Crystal & Symmetry & System & experiment & Method & Result \\
\hline
ordered Ga$_{0.5}$Al$_{0.5}$Se$_{0.75}$S$_{0.25}$ & P3m1, #156 & - & - & PBE+D3(BJ) & lattice constant a 3.705 angstrom; c-axis lattice parameter 31.93 angstrom; mass density 4.045 g cm⁻³; mean nearest-neighbour distance 2.425 angstrom; shortest Ga–neighbor distance in the first coordination shell 2.440 angstrom; longest Ga–neighbour distance in the first coordination sphere 2.457 angstrom \\
Nb$_{2}$O$_{5}$ & I4/mmm, #139 & - & Nb2O5 (phase not stated): density 4.47 g/cm³ & GGA-PBEsol & lattice constant a 5.226 angstrom; c-axis lattice parameter 9.606 angstrom; mass density 3.365 g cm⁻³; mean nearest-neighbour distance 1.904 angstrom \\
ordered In$_{0.5}$Ga$_{0.5}$Se$_{0.5}$Te$_{0.5}$ & R3m, #160 & - & - & PBE+D3(BJ) & lattice constant a 4.050 angstrom; c-axis lattice parameter 25.02 angstrom; mass density 5.480 g cm⁻³; mean nearest-neighbour distance 2.639 angstrom \\
CsAuCuCl$_{3}$ & Ama2, #40 & - & - & GGA-PBE & lattice constant a 5.933 angstrom; unit-cell edge length b 14.02 angstrom; c-axis lattice parameter 9.224 angstrom; mass density 4.326 g cm⁻³; mean nearest-neighbour distance 2.548 angstrom; shortest Cu–neighbor distance in the first coordination shell 2.263 angstrom \\
BiCr3F12 & Im-3m & - & - & PBE+U & lattice constant a 8.144 angstrom \\
Zr$_{6}$Ni$_{16}$SiAs$_{6}$ & Fm$\bar{3}$m, #225 & - & - & GGA-PBE & lattice constant a 11.60 angstrom \\
Ba$_{3}$Sn$_{2}$ & P4$_{3}$2$_{1}$2, #96 & -1.5% uniaxial strain parallel to [001] & - & r²SCAN & lattice constant a 6.695 angstrom; c-axis lattice parameter 17.79 angstrom; mass density 5.411 g cm⁻³; mean nearest-neighbour distance 3.335 angstrom; shortest Sn–neighbor distance in the first coordination shell 2.970 angstrom; longest Sn–neighbour distance in the first coordination sphere 2.970 angstrom \\
SrI2 & Pnma & -1.5% uniaxial strain along [100] & SrI2 (Pnma): a = 12.328, b = 4.92, c = 8.384 Å (diffraction, on the paper's own axes); unstrained SrI2 (Pbca): density 4.55 g/cm³ & GGA-PBE & lattice constant a 12.38 angstrom; unit-cell edge length b 5.072 angstrom; c-axis lattice parameter 8.538 angstrom; mass density 4.229 g cm⁻³; mean nearest-neighbour distance 3.365 angstrom; shortest Sr–neighbor distance in the first coordination shell 3.339 angstrom \\
Hf$_{5}$ZrCN$_{5}$ & Cm, #8 & -0.8% uniaxial strain parallel to [001] & - & r²SCAN & lattice constant a 16.78 angstrom; unit-cell edge length b 3.226 angstrom; c-axis lattice parameter 5.540 angstrom; mass density 12.51 g cm⁻³; mean nearest-neighbour distance 2.248 angstrom; shortest Hf–neighbor distance in the first coordination shell 2.228 angstrom \\
BiNbSe$_{4}$ & - & sheet & - & LDA & lattice constant a 3.677 angstrom; unit-cell edge length b 6.856 angstrom; mean nearest-neighbour distance 2.610 angstrom; out-of-plane distance between the outermost atoms 3.197 angstrom; shortest Bi–neighbor distance in the first coordination shell 2.833 angstrom; longest Bi–neighbour distance in the first coordination sphere 2.837 angstrom \\
GeSi$_{13}$ & R3m, #160 & - & - & GGA-PBE & lattice constant a 3.880 angstrom; c-axis lattice parameter 66.50 angstrom; mass density 2.516 g cm⁻³; mean nearest-neighbour distance 2.370 angstrom; shortest Ge–neighbor distance in the first coordination shell 2.392 angstrom; longest Ge–neighbour distance in the first coordination sphere 2.423 angstrom \\
ordered CuCoAs$_{0.5}$Sb$_{0.5}$ & P4mm, #99 & +0.75% uniaxial strain parallel to [110] & - & GGA-PBE & lattice constant a 3.877 angstrom; c-axis lattice parameter 5.837 angstrom; mass density 8.361 g cm⁻³; mean nearest-neighbour distance 2.478 angstrom; shortest Cu–neighbor distance in the first coordination shell 2.530 angstrom; longest Cu–neighbour distance in the first coordination sphere 2.760 angstrom \\
In$_{4}$O$_{4}$SeS & P$\bar{6}$m2, #187 & +0.5% biaxial strain parallel to (0001) & - & r²SCAN & lattice constant a 3.688 angstrom; c-axis lattice parameter 13.11 angstrom; mass density 6.820 g cm⁻³; mean nearest-neighbour distance 2.327 angstrom; shortest In–neighbor distance in the first coordination shell 2.200 angstrom; longest In–neighbour distance in the first coordination sphere 2.265 angstrom \\
CdTi$_{2}$SnO$_{6}$ & R3, #146 & - & - & GGA-PBEsol & lattice constant a 5.270 angstrom; c-axis lattice parameter 15.40 angstrom; mass density 5.689 g cm⁻³; mean nearest-neighbour distance 1.966 angstrom; shortest Ti–neighbor distance in the first coordination shell 1.889 angstrom; longest Ti–neighbour distance in the first coordination sphere 2.084 angstrom \\
HfV2O7 & Pa-3 & +0.8% biaxial strain in the (111) plane & unstrained HfV2O7 (Pa-3): a = 8.753 Å (diffraction) & GGA-PBEsol & lattice constant a 8.891 angstrom; mass density 3.709 g cm⁻³; mean nearest-neighbour distance 1.735 angstrom; shortest V–neighbor distance in the first coordination shell 1.691 angstrom; longest V–neighbour distance in the first coordination sphere 1.761 angstrom; out-of-plane strain normal to (111) -0.838 % \\
Fe$_{6}$CoPt & P4/mmm, #123 & -2.4% uniaxial strain parallel to [110] & - & GGA-PBE & lattice constant a 4.078 angstrom; c-axis lattice parameter 5.889 angstrom; mass density 9.991 g cm⁻³; mean nearest-neighbour distance 2.493 angstrom; shortest Co–neighbor distance in the first coordination shell 2.470 angstrom; longest Co–neighbour distance in the first coordination sphere 2.470 angstrom \\
ordered Sc$_{0.4}$In$_{0.4}$Al$_{0.2}$N & C2/m, #12 & - & - & r²SCAN & lattice constant a 10.59 angstrom; unit-cell edge length b 3.184 angstrom; c-axis lattice parameter 7.773 angstrom; mass density 6.087 g cm⁻³; mean nearest-neighbour distance 2.181 angstrom; lattice angle β of the conventional cell 119.9 degrees \\
ordered Ta$_{0.5}$Nb$_{0.5}$ & Pm$\bar{3}$m, #221 & - & - & GGA-PBE & lattice constant a 3.313 angstrom; mass density 12.51 g cm⁻³; mean nearest-neighbour distance 2.869 angstrom \\
LaNbO$_{4}$ & P$\bar{4}$m2, #115 & P = 6 GPa & LaNbO4 (monoclinic, C2/c) at ambient pressure: density 5.906 g/cm³ (powder, X-ray density, XRD unit cell) & GGA-PBEsol & lattice constant a 3.568 angstrom; c-axis lattice parameter 5.617 angstrom; mass density 6.870 g cm⁻³; mean nearest-neighbour distance 2.143 angstrom; mean La-site bond distance (CN = 4) 2.270 angstrom \\
ordered Mg$_{0.5}$Cd$_{0.5}$Co$_{2}$O$_{3}$ & P3m1, #156 & +2.25% biaxial strain parallel to (0001) & - & GGA-PBE & lattice constant a 3.367 angstrom; c-axis lattice parameter 15.80 angstrom; mass density 5.013 g cm⁻³; mean nearest-neighbour distance 1.992 angstrom; shortest Cd–neighbor distance in the first coordination shell 2.195 angstrom; longest Cd–neighbour distance in the first coordination sphere 2.265 angstrom \\
beta-CrAsO$_{4}$ & - & - & - & PBE+U & lattice constant a 9.132 angstrom; unit-cell edge length b 6.432 angstrom; c-axis lattice parameter 4.867 angstrom \\
ordered BaZr$_{0.5}$Ti$_{0.5}$O$_{3}$ & P4/mmm, #123 & +2% uniaxial strain parallel to [110] & - & LDA & lattice constant a 4.093 angstrom; c-axis lattice parameter 8.029 angstrom; mass density 6.294 g cm⁻³; mean nearest-neighbour distance 2.158 angstrom; shortest Zr–neighbor distance in the first coordination shell 2.047 angstrom; longest Zr–neighbour distance in the first coordination sphere 2.102 angstrom \\
MoSeTe & P$\bar{6}$m2, #187 & -1.5% biaxial strain parallel to (0001) & - & PBE+D3(BJ) & lattice constant a 3.333 angstrom; c-axis lattice parameter 13.29 angstrom; mass density 7.856 g cm⁻³; mean nearest-neighbour distance 2.616 angstrom; shortest Se–neighbor distance in the first coordination shell 2.539 angstrom; longest Se–neighbour distance in the first coordination sphere 2.539 angstrom \\
ordered MoSe$_{1.25}$Te$_{0.75}$ & P3m1, #156 & +1.2% biaxial strain parallel to (0001) & - & PBE+D3(BJ) & lattice constant a 3.394 angstrom; c-axis lattice parameter 25.95 angstrom; mass density 7.449 g cm⁻³; mean nearest-neighbour distance 2.584 angstrom; shortest Te–neighbor distance in the first coordination shell 2.707 angstrom; longest Te–neighbour distance in the first coordination sphere 2.707 angstrom \\
Ni$_{2}$InSb & Fm$\bar{3}$m, #225 & P = 4 GPa & - & GGA-PBEsol & lattice constant a 6.240 angstrom; mass density 9.677 g cm⁻³; mean nearest-neighbour distance 2.702 angstrom \\
Y2Sc3N5 & C2/m & -1.5% uniaxial strain along [100] & - & GGA-PBEsol & lattice constant a 10.69 angstrom; unit-cell edge length b 3.289 angstrom; c-axis lattice parameter 8.034 angstrom; mass density 5.154 g cm⁻³; mean nearest-neighbour distance 2.240 angstrom; shortest Y–neighbor distance in the first coordination shell 2.316 angstrom \\
hexagonal MoP & - & P = 3 GPa & MoP (P-6m2) at ambient pressure: density 7.34 g/cm³; MoP (hP2, P-6m2) at ambient pressure: a = 3.23 Å & GGA-PBEsol & lattice constant a 3.193 angstrom; c-axis lattice parameter 3.167 angstrom; mass density 7.536 g cm⁻³; mean nearest-neighbour distance 2.430 angstrom; shortest P–neighbor distance in the first coordination shell 2.430 angstrom; longest P–neighbour distance in the first coordination sphere 2.430 angstrom \\
Cr$_{3}$Mn$_{3}$P$_{2}$ & C2, #5 & - & - & GGA-PBE & lattice constant a 12.71 angstrom; unit-cell edge length b 4.433 angstrom; c-axis lattice parameter 9.001 angstrom; lattice angle β of the conventional cell 134.8 degrees \\
Ag$_{4}$CuAl$_{5}$ & P$\bar{6}$m2, #187 & - & - & GGA-PBEsol & lattice constant a 2.901 angstrom; c-axis lattice parameter 21.41 angstrom; mass density 6.701 g cm⁻³; mean nearest-neighbour distance 2.696 angstrom \\
KCoAs3O9 & Cc & - & - & PBE+U & lattice constant a 12.13 angstrom; unit-cell edge length b 7.061 angstrom; c-axis lattice parameter 10.35 angstrom; lattice angle β of the conventional cell 90.80 degrees \\
PbSi$_{2}$Ge$_{3}$ & Cm, #8 & +1.5% biaxial strain parallel to (100) & - & GGA-PBEsol & lattice constant a 17.74 angstrom; unit-cell edge length b 4.115 angstrom; c-axis lattice parameter 8.348 angstrom; mass density 5.405 g cm⁻³; mean nearest-neighbour distance 2.457 angstrom; shortest Pb–neighbor distance in the first coordination shell 2.645 angstrom \\
TaNb$_{2}$N$_{3}$ & Cm, #8 & +1.5% uniaxial strain parallel to [010] & - & GGA-PBEsol & lattice constant a 7.626 angstrom; unit-cell edge length b 2.974 angstrom; c-axis lattice parameter 5.804 angstrom; mass density 10.54 g cm⁻³; mean nearest-neighbour distance 2.208 angstrom; shortest Ta–neighbor distance in the first coordination shell 2.199 angstrom \\